Computed values

PBEsol run on RuCoNi (P3m1, no. 156) finished: formation energy = 0.12 eV atom⁻¹
PET-OMAD-S (machine-learned potential) run on Li2SiS2Se (Imm2, no. 44) finished: lowest zone-centre optic mode frequency (negative when imaginary) = 94.46 cm^-1
PBEsol run on YNi3Si2 (P6/mmm, no. 191) finished: density of states N(E) averaged over approximately EF ± 0.2 eV = 0.748 states/eV per atom
BLYP+D3(BJ) run on Mg2SnSiAs4 (I-4, no. 82), +1% biaxial strain in the (100) plane finished: CBM effective mass = 0.10 mₑ
r²SCAN run on MoGe2 (P6222, no. 180) finished: atomic volume = 15.0 Å³/atom; vs experiment: MoGe2 (Pnma): volume = 15.65 Å³/atom (diffraction)
LDA run on Pt3Al (Cmmm, no. 65) finished: formation energy = -0.61 eV atom⁻¹; vs experiment: Pt3Al (P4/mbm): formation enthalpy = -280 kJ/mol, or -0.7255 eV/atom (quoted from the de Boer 1988 and Pretorius 1991 compilations)
r²SCAN run on KLi2LaBi2 (P-3m1, no. 164) finished: bulk modulus = 24 GPa
PBEsol run on Mg2CdSnSe4 (Pmm2, no. 25) finished: θD from elastic constants = 290.3 K
HSE06 run on rocksaline MgWN2, +2% biaxial strain in the (0001) plane finished: cell parameter a = 2.958 Å, cell length c = 10.48 Å, calculated density = 9.883 g/cm³, avg. NN distance rNN = 2.143 Å, minimum first-shell coordination distance d_min of Mg = 2.170 Å, maximum first-shell Mg–neighbour separation r_max = 2.170 Å; vs experiment: unstrained MgWN2 (P63/mmc): a = 2.911, c = 10.586 Å (laboratory powder XRD)
GLLB-SC run on Ga2TeSe4 (I4/m), +2% uniaxial strain along [001], other dimensions held finished: CBM effective mass = 0.27 mₑ
r²SCAN run on Ba2AgMg4Al3 (P-4m2, no. 115) finished: calculated density = 3.374 g/cm³, avg. NN distance rNN = 3.009 Å, cell parameter a = 4.929 Å, cell length c = 11.36 Å, Mg-site bond distance averaged over the first neighbor shell = 2.846 Å
PBEsol run on Ca2Ru3O8 (C2/m, no. 12) finished: cell parameter a = 11.18 Å, b lattice parameter = 5.647 Å, cell length c = 5.364 Å, calculated density = 5.389 g/cm³, avg. NN distance rNN = 2.017 Å, conventional unit-cell parameter β = 111.5 °
HSE06 run on Au7Al3 (C2/m) finished: formation energy = -0.27 eV atom⁻¹
HSE06 run on Cd5SSeTe3 (Cm, no. 8), +4.5% biaxial strain in the (001) plane, other dimensions held finished: avg. NN distance rNN = 2.761 Å, minimum first-shell coordination distance d_min of Cd = 2.620 Å, maximum first-shell Cd–neighbour separation r_max = 2.960 Å
HSE06 run on Ir2NiSn (P4/mmm, no. 123) finished: density of states N(E) averaged over approximately EF ± 0.2 eV = 0.512 states/eV per atom, ⟨vF⟩ = 4.022 10⁵ m/s
PBEsol run on IrAlO4 (P-421m, no. 113) finished: density of states N(E) averaged over approximately EF ± 0.4 eV = 0.354 states/eV per atom, ΔE vs. I41md order = 8.224 meV atom⁻¹